SevenNet-l3i5 (machine-learned potential) run on tetragonal Sr2ZnSe2F2 in P-4m2 finished: formation energy = -2.47 eV/atom
r2SCAN run on hexagonal AuPt in P-6m2 finished: density of states within about 0.2 eV of the Fermi level = 1.156 states/eV per atom, mean Fermi velocity = 3.295 10⁵ m/s
PBEsol run on hexagonal SrAu3Ag2 in P6/mmm finished: resistivity at 300 K = 11.4 μΩ cm
PET-OMat-S (machine-learned potential) run on orthorhombic Co3Ga2B2 in Cmmm finished: shear modulus (Hill average) = 60.00 GPa, Young's modulus (Hill average) = 161.6 GPa, Poisson's ratio (Hill average) = 0.346, longitudinal speed of sound in a polycrystal = 5.660 km/s, transverse speed of sound in a polycrystal = 2.744 km/s, elastic Debye temperature = 425.3 K
rev-vdW-DF2 run on tetragonal W8AlC3 in P422 finished: density of states within about 0.4 eV of the Fermi level = 0.518 states/eV per atom
r2SCAN run on monoclinic Pt8AgAu in P2/m finished: formation energy = 0.00 eV/atom
r2SCAN run on cubic Co3InN in Pm-3m finished: volume = 11.2 Å³/atom
PBEsol run on tetragonal ZrGa in P4/mmm finished: density of states within about 0.2 eV of the Fermi level = 0.654 states/eV per atom, mean Fermi velocity = 5.568 10⁵ m/s, Drude plasma energy (mean over directions) = 5.938 eV, Drude plasma energy (in the basal plane) = 6.421 eV, Drude plasma energy (along c) = 4.828 eV, resistivity times mean free path, ρλ (mean over directions) = 9.133 10⁻¹⁶ Ω m²
MACE-MPA-0 (machine-learned potential) run on SrAuSb in P-6m2, +1.6% uniaxial strain along [11-20] finished: volume = 28.9 Å³/atom [measured: unstrained SrAuSb (P63/mmc): volume 27.40 Å³/atom (diffraction)]
LDA run on trigonal RbLi2ScSb2 in P-3m1 finished: volume = 25.2 Å³/atom
BEEF-vdW run on monoclinic In4As2NP in Cm, +3% uniaxial strain along [001] (remark: without LO-TO splitting) finished: highest zone-center phonon = 405 cm-1
HSE03 run on cubic V2MoMn in F-43m finished: lowest optical phonon at the zone centre (negative if imaginary) = 246.9 cm⁻¹
MS-PBEl run on monoclinic MoOBr2I2 in C2/m, +0.75% biaxial strain in the (001) plane finished: density of states within about 0.2 eV of the Fermi level = 0.267 states/eV per atom
HSE06 run on hexagonal Ti3Mo3Ge2Si in P-62m, -2% uniaxial strain along [0001] (remark: without LO-TO splitting) finished: highest zone-center phonon = 456 cm-1
r2SCAN run on tetragonal CdCo2P2 in I4/mmm finished: lowest optical phonon at the zone centre (negative if imaginary) = 116.3 cm⁻¹
HSE06 run on BaCa2Y in P4/mmm finished: computed band gap = 0.00 eV
r2SCAN run on Cd3HgZn2Te6 in Cm, +2% biaxial strain in the (100) plane finished: energy relative to the unstrained cell = 3.679 meV/atom, mean in-plane stress, positive in tension = 0.879 GPa
r2SCAN run on orthorhombic ThSF2 in Pmmn (remark: without LO-TO splitting) finished: highest zone-center phonon = 416 cm-1
PBEsol run on AuCl in I41/amd (remark: without LO-TO splitting) finished: highest zone-center phonon = 334 cm-1
LDA run on rhombohedral CdPbF6 in R-3, -1.5% biaxial strain in the (0001) plane finished: volume = 13.8 Å³/atom
HSE06 run on tetragonal InAl2NP2 in I-4m2, +0.75% shear strain between [100] and [001] finished: computed band gap = 1.06 eV
PBEsol run on tetragonal ZrSi4C5 in I-4 finished: volume = 11.3 Å³/atom
TM run on rhombohedral Pb3SnO6 in R-3 finished: hole mass (harmonic mean over directions) = 1.299 m_e
optPBE-vdW run on tetragonal LaRuBN in P4/nmm finished: formation energy = -1.00 eV/atom
r2SCAN run on orthorhombic SrCaMgAs2 in Cmc21 finished: electron effective mass = 0.34 m_e
HSE06 run on CoNb in P4/mmm finished: computed band gap = 0.00 eV
optB88-vdW run on cubic Ta3W5 in Im-3m finished: density of states within about 0.2 eV of the Fermi level = 0.487 states/eV per atom
HSEsol run on orthorhombic ordered Hf0.5Zr0.25Ti0.25O2 in Cmm2, -1.2% biaxial strain in the (001) plane finished: computed smallest direct gap = 4.410 eV, energy relative to the unstrained cell = 4.274 meV/atom, mean in-plane stress, positive in tension = -4.910 GPa
PBEsol+D3(BJ) run on rhombohedral K3Au3P2 in R-3m finished: computed smallest direct gap = 0.649 eV
SG4 run on rock-salt PbTe in Fm-3m finished: volume = 33.1 Å³/atom [measured: volume 33.36 Å³/atom (120 K, diffraction)]
PET-OMat-S (machine-learned potential) run on tetragonal Fe6ZnSi in P4/mmm (remark: doubtful: it relaxed to a cell whose proportions differ from the given one's by over 8%) finished: formation energy = -0.11 eV/atom
vdW-DF-C09 run on tetragonal Sc2ZrZn3 in P4/mmm finished: density of states within about 0.2 eV of the Fermi level = 0.932 states/eV per atom